Formula  Space group  System  Functional  Volume [Å³/atom]  experimental value
BaTeO3  P21/m  -  SevenNet-l3i5 (machine-learned potential)  19.6  volume = 18.76 Å³/atom (diffraction)
PdRh3  Pm-3m  -  PBEsol  13.8  -
ordered Sn0.5Si0.5C  Pmm2  -  PET-OMAD-S (machine-learned potential)  15.4  -
Ti4HfCN4  R3m  +2% uniaxial strain along [11-20]  GFN1-xTB (tight binding)  9.7  -
GeSn2N4  P21/m  +3% uniaxial strain along [001]  r²SCAN  15.4  -
TaWCo6  P4/mmm  -1.2% uniaxial strain along [110]  EAM (force field)  12.3  -
TiO2 (titanium dioxide)  P3221  -  PBE  20.2  TiO2 (P42/mnm): volume = 10.38 Å³/atom (diffraction)
Cs2SnPbCl3Br3  Pm  at 1.5 GPa  LDA  32.0  -
TiNbN2  P4/mmm  +2% uniaxial strain along [100]  MACE-MPA-0 (machine-learned potential)  10.3  -
CrVO4-type PVO4  Cmcm  spins alternating (001) planes  PBEsol  10.5  PVO4 (Cmcm): volume = 10.65 Å³/atom (diffraction)
Ti2Co3Ag  R-3m  -  MACE-MPA-0 (machine-learned potential)  14.0  -
Nb3Mo3Al2  R32  -1% biaxial strain in the (0001) plane  revPBE  16.4  -